Calculated properties

orthorhombic Ga2Ta3Zr (Fmm2, no. 42), (110) surface, 6.7-Å-thick slab | DFT (PBEsol) | theoretical band gap: 0.0 eV
alpha-platinum(IV) oxide (P-3m1, no. 164) | BEEF-vdW (remark: doubtful: it relaxed to a cell whose proportions differ from the given one's by over 8%) | theoretical band gap: 1.4 eV; vs experimental value: PtO2 (P-3m1): band gap = 1.8 eV (nanostructure, quoted from Jin et al.)
Cs2LiCrBr6 (P-3m1), (10-10) surface, 19.3 Å film | hybrid DFT (HSE06) | theoretical band gap: 2.9 eV
orthorhombic RhV (Cmmm, no. 65), (100) surface, 14.4-Å-thick slab | HISS | theoretical band gap: 0.0 eV
tetragonal PbCa4Te5 (I4/mmm, no. 139), (110) surface, 9.5-Å-thick slab | HISS | theoretical band gap: 1.8 eV
Ca3LaGe2 (Pmc21), (110) surface, 12.7 Å film | HISS | theoretical band gap: 0.0 eV
tetragonal AlLa5Mg4 (P4/mmm, no. 123), (110) surface, 5.5-Å-thick slab | HSE12s | theoretical band gap: 0.0 eV
RuNi5 (Pmmn), (010) surface, 3.7 Å film | hybrid DFT (HSE06) | theoretical band gap: 0.0 eV
Mn5FeGeGa (Amm2) | DFT (r2SCAN) | theoretical band gap: 0.0 eV
hexagonal ordered Ba0.75Ca0.25 (P-6m2, no. 187) | hybrid DFT (HSE06) | theoretical band gap: 0.0 eV
monoclinic PtZrSnSTe4Se (Cm, no. 8) | vdW-DF3-opt1 | theoretical band gap: 0.0 eV
NaIO3 (Pnma), (100) surface, 6.4 Å film | hybrid DFT (HSE06) | theoretical band gap: 5.2 eV
monoclinic AuAsO3 (C2/m, no. 12), (100) surface, 7.3-Å-thick slab | hybrid DFT (HSE06) | theoretical band gap: 1.1 eV
tetragonal ZrNiGeAs (P4/nmm, no. 129) | hybrid DFT (HSE06) | theoretical band gap: 0.0 eV
monoclinic Sn6Cu4AuCo (C2/m, no. 12), (100) surface, 12.5-Å-thick slab | hybrid DFT (HSE06) | theoretical band gap: 0.0 eV
monoclinic GaAl2Tl3Se4Te2 (Cm, no. 8) | GW (G0W0@HSE06) | theoretical band gap: 0.7 eV
KZrF5 (Immm), (001) surface, 13.7 Å film | DFT (PBEsol) | theoretical band gap: 5.9 eV
Ca4InSb (P4/mmm), (101) surface, 8.6 Å film | DFT (PBEsol) (remark: doubtful: the gap is so narrow that the bands may be crossed or inverted) | theoretical band gap: 0.1 eV
ZrMg, thin film exposing the (001) face, film thickness ~10 Å, {100}-oriented with respect to the parent cubic axes, Cd in place of the outermost Mg | DFT (LDA) | theoretical band gap: 0.0 eV
Co3Zn2Ge2, (0001) film, about 13 Å thick (on the ordered crystal's own axes), with Ag for the outermost Zn | hybrid DFT (HSE06) | theoretical band gap: 0.0 eV
Al5P3As2 (C2), (100) surface, 13.2 Å film | HISS | theoretical band gap: 1.1 eV
HfTi3Pd2 (P4mm), (110) surface, 4.4 Å film | r2SCAN+rVV10 | theoretical band gap: 0.0 eV
K3VO4 (I-42m), (100) surface, 5.6 Å film | hybrid DFT (HSE06) | theoretical band gap: 3.9 eV
tetragonal GaZr4Si (P4/mcc, no. 124), (101) surface, 6.2-Å-thick slab | hybrid DFT (HSE06) | theoretical band gap: 0.0 eV
orthorhombic HgCd2S2Se (Cmc21, no. 36), (100) surface, 12.6-Å-thick slab | HISS | theoretical band gap: 2.3 eV
ZrGeSSe3 (Cmc21), sheet, 1 layer | rev-vdW-DF2 | theoretical band gap: 1.1 eV
Ti4VPd3 (P4/mmm), (110) surface, 6.1 Å film | HSE12 | theoretical band gap: 0.0 eV
tetragonal SnPd2Ti (I4/mmm, no. 139), (100) surface, 4.3-Å-thick slab | rev-vdW-DF2 | theoretical band gap: 0.0 eV
TiMoSe4 (C2/m), sheet, 1 layer | optB86b-vdW | theoretical band gap: 0.0 eV
La2Au2Ga (P4/mbm), (100) surface, 11.8 Å film | hybrid DFT (HSE06) | theoretical band gap: 0.0 eV
rhombohedral CoO2 (cobalt(IV) oxide) (R-3m, no. 166), two-dimensional crystal, 4-layer slab | HSE06+D3(BJ) (remark: doubtful) | theoretical band gap: 2.4 eV
trigonal Al4CuNi (P-3m1, no. 164), (10-10) surface, 4.9-Å-thick slab | DFT (PBEsol) | theoretical band gap: 0.0 eV